Crystal; Symmetry; Theory; Remark; Atomic volume [Å3/atom]; experimental value
Ir4Pd5; I4/mmm; PBEsol; -; 14.2; -
Au2AsPO8; P-4; rSCAN; -; 13.0; -
Co5NiCu; R3m; PBEsol; -; 10.5; -
MoSi2-type Au2Al; I4/mmm; r2SCAN+SOC; -; 16.3; -
Sc4FeCoSi2Ge2; Cm; r2SCAN; -; 16.4; -
In2Ga3P2Sb3; Cm; PET-OMat-S+D3(BJ) (machine-learned potential); -; 27.2; -
BaSrTiRuO6; F-43m; MS-PBEl; -; 12.7; -
Cu2HgSnSe2S2; Fmm2; r2SCAN; -; 23.0; -
Mn2FeAl3; P4/mmm; PBEsol; -; 12.1; -
Pd2Ni2Zn3; R-3m; PBEsol; -; 12.7; -
Rb2CuAuI6; I4/mmm; PET-OMat-S (machine-learned potential); -; 42.0; -
CaGaBSnO6; R3; PBEsol; -; 12.0; -
Sr2CN2F2; P-3m1; PBEsol; -; 16.5; -
Ga2S2Te; R-3m; r2SCAN+D4; -; 21.5; -
Ta2CN; P3m1; PBEsol; -; 13.3; -
Ca2BiF; P4/nmm; r2SCAN; -; 24.2; -
Mg2CrFeAl2O8; Imm2; HSE06; not the ground state; 9.9; -
L21 TiRu2Ge; -; PET-MAD-S 1.6 (machine-learned potential); -; 13.8; -
Na2CaBr4; C2/m; r2SCAN; -; 30.4; -
Bi2O3; Pbcn; r2SCAN; -; 17.6; Bi2O3 (P-421c): volume 16.91 Å³/atom (diffraction)
Y3Sc3RhPb2; P-62m; PBEsol; -; 24.6; -
Ca3As2P; P-62m; MACE-MPA-0 (machine-learned potential); -; 25.7; -
Al5P2Sb3; R3m; PBEsol; -; 25.5; -
SrBiO2Cl; P21/m; PBEsol; -; 21.4; -